LaNiO₂ (#123) was studied in PBEsol+DMFT, where its largest lasting moment of a d shell in the paramagnet equals 0.740 μB, its largest instantaneous moment of a d shell equals 1.082 μB and its mass enhancement of the quasiparticles equals 9.232. Ag₂MgS₄Sn (#121) was studied in PET-OMat-S (machine-learned potential) (remark: without LO-TO splitting), where its top optical phonon equals 321 cm⁻¹. Within DFT-HSE06, InMnNb₆ (#200) is found to have a calculated band gap of 0.0 eV. FeNZr₂ (#194) was studied in DFT-HSE06, where its density of states within about 0.2 eV of the Fermi level equals 0.283 states/eV per atom, its spin polarisation near the Fermi level equals 26.38 % and its largest spin moment on one atom equals 2.437 μB. wurtzite-stannite Cu₂GeMnSe₄ was studied in DFT-r2SCAN, where its lattice constant a equals 7.986 Å, its lattice constant b equals 6.832 Å, its lattice constant c equals 6.554 Å, its density equals 5.299 g/cm³ and its mean distance to the nearest neighbour equals 2.414 Å. Measurements on it find a = 7.996 Å (on the paper's own axes) and a density of 5.27 g/cm³ (orthorhombic, experimental density). MgPb3Sn2Se6 (P3m1) was studied in DFT-r2SCAN (remark: doubtful: the gap is so narrow that the bands may be inverted), where its hole mass (harmonic mean over directions) equals 0.131 m_e. BaCrO₈V₂ (#164) was studied in PET-OMat-S (machine-learned potential), where its bulk modulus equals 62 GPa. Within PBEsol+SOC, B₂Fe₃U (#191) ((0001) biaxial strain, ε_∥ = +4.5%, ε_⊥ = 0) is found to have a density of states within about 0.2 eV of the Fermi level of 0.882 states/eV per atom, an energy relative to the unstrained cell of 75.99 meV/atom and a mean in-plane stress, positive in tension of 23.52 GPa. InN (under biaxial strain of +0.75% in the (0001) plane) was studied in DFT-PBEsol, where its energy relative to the unstrained cell equals 1.231 meV/atom and its mean in-plane stress, positive in tension equals 1.817 GPa. Within DFT-r2SCAN, IrMo₃PtRu (#38) (-2.4% uniaxial strain parallel to [001]) is found to have a density of states within about 0.4 eV of the Fermi level of 0.764 states/eV per atom and a uniaxial stress, positive in tension of -7.808 GPa. GaN (#160) (cell parameters taken from AlN) was studied in MVS, where its mean electron mass equals 0.22 electron masses. In the lab, unstrained GaN (wurtzite, P63mc) shows an electron mass of 0.2 m_e (300 K). RuSn₂ (#225) was studied in RPA@r²SCAN, where its energy of formation equals -0.1 eV per atom.